When MnFe3Ni12 (space group P4/mmm, tetragonal) (-1.6% isotropic strain within the (001) plane) is calculated with PBEsol, the strain perpendicular to the (001) plane is 1.752 %.
When Zr5WN6 (space group C2/m, monoclinic) is calculated with PBEsol, the volume per atom is 11.5 A^3/atom.
When Ga5AlP6 (space group Pm, monoclinic) (+1.5% isotropic strain within the (001) plane) is calculated with HSE06@PBE, the calculated E_gap is 2.14 eV.
We ran LAK on MgZn2O3 (space group P3m1) (P3m1 order with 17% unlike pairs) and found that its calculated E_gap is 1.91 eV. As measured, MgZn2O3 (alloy, P63mc) has a band gap of 3.99 eV (film, optical transmission).